Computed values

| Crystal | Space group | System | Functional | Remark | Average volume per atom [Å^3/atom] | observed |
|---|---|---|---|---|---|---|
| HgMnAl4Se8 | F-43m | - | PBE | not the ground state | 23.2 | - |
| hexagonal-diamond Ge | No. 194 | at a pressure of 4.5 GPa | r2SCAN | - | 21.7 | Ge (Fd-3m) at ambient pressure: volume = 22.64 Å³/atom (298 K, diffraction) |
| fcc Ni | - | starting from cubic close packing | PBE | - | 10.9 | volume = 10.94 Å³/atom (diffraction) |
| VN | P63/mmc | at 9 GPa | MACE-MPA-0 (machine-learned potential) | - | 8.6 | VN (Fm-3m) at ambient pressure: volume = 8.82 Å³/atom (293 K, diffraction) |
| tungsten chromium oxide WCrO6 | No. 123 | - | PET-OMat-S (machine-learned potential) | - | 13.8 | - |
| Cu4NH | P-43m | - | SevenNet-l3i5 (machine-learned potential) | - | 10.8 | - |
| Cu-Ni-Sn compound Cu2NiSn | No. 6 | -1% [100] uniaxial strain | MACE-MPA-0 (machine-learned potential) | - | 13.8 | unstrained Cu2NiSn (Fm-3m): volume = 13.26 Å³/atom (diffraction) |
| Ge3 S2 Se2 Sn1 | No. 44 | - | optB88-vdW | - | 24.2 | - |
| strontium aluminum niobium oxide Sr2AlNbO6 | No. 123 | +1.5% [100] uniaxial strain | r2SCAN | - | 12.1 | - |
| chromium palladium nickel boride CrPd2NiB2 | No. 21 | - | PBE | - | 11.8 | - |
| ordered InTe0.5S0.5 | No. 166 | at a pressure of 1 GPa | PBEsol | - | 24.7 | - |
| lead hafnium titanium oxide Pb2HfTiO6 | No. 87 | (001) in-plane biaxial strain of -0.8% | PBEsol | - | 12.7 | - |
| MnNi | Amm2 | +3% uniaxial strain along [010] | optB88-vdW | - | 11.3 | unstrained MnNi (P4/mmm): volume = 11.89 Å³/atom (diffraction) |
| NiAs-type MnSe | No. 194 | +0.5% [1-100] uniaxial strain | PET-OMat-S (machine-learned potential) | - | 19.2 | unstrained MnSe (P63mc): volume = 24.70 Å³/atom (diffraction) |
| hafnium oxide HfO2 | No. 137 | - | PBE | - | 11.2 | HfO2 (P21/c): volume = 11.53 Å³/atom (diffraction) |
| rubidium hafnium oxide Rb2Hf2O5 | No. 123 | - | MACE-MPA-0 (machine-learned potential) | - | 16.9 | - |